Computed values

Within HSE06, CaTiH6 (R-3) is found to have a computed smallest valence-to-conduction band gap at the same k-point of 0.178 eV.
Within TASK, chalcopyrite CdSiAs₂ is found to have a computed smallest valence-to-conduction band gap at the same k-point of 1.759 eV. When it is measured, the band gap is 1.52 eV (chalcopyrite, 300 K, direct, undoped).
Within vdW-DF-C09, 15R-ZnS (uniaxial strain ∥ [0001]: -1.5%) is found to have a computed smallest valence-to-conduction band gap at the same k-point of 2.277 eV. In the lab, unstrained ZnS (sphalerite, F-43m) shows a band gap of 3.6 eV (at Γ).
Within HSE06, Li4CdN2 (C2/m) (+1.2% biaxial strain in the (0001) plane) is found to have a computed smallest valence-to-conduction band gap at the same k-point of 2.477 eV, a hole eff. mass (directional harmonic avg.) of 1.102 m_0 and a median ħω of optical transitions of 4.965 eV.
A sheet of Ge2 Se1 Te1 (+1.5% equibiaxial in-plane strain) was studied in GW (G0W0 from r2SCAN), where its computed smallest valence-to-conduction band gap at the same k-point equals 1.326 eV.
C2 Ca1 Ge1 O6 (R-3) was studied in r2SCAN, where its computed smallest valence-to-conduction band gap at the same k-point equals 3.984 eV.
Within HSE06, Au1 K1 P1 Se3 (C2/m) is found to have a computed smallest valence-to-conduction band gap at the same k-point of 2.084 eV. As measured, it has a band gap of 1.93 eV (powder, 295 K, diffuse reflectance absorption edge).
Within HSEsol, Bi1 Cs1 Na2 (Fm-3m) is found to have a computed smallest valence-to-conduction band gap at the same k-point of 0.604 eV and a hole eff. mass (directional harmonic avg.) of 0.138 m_0.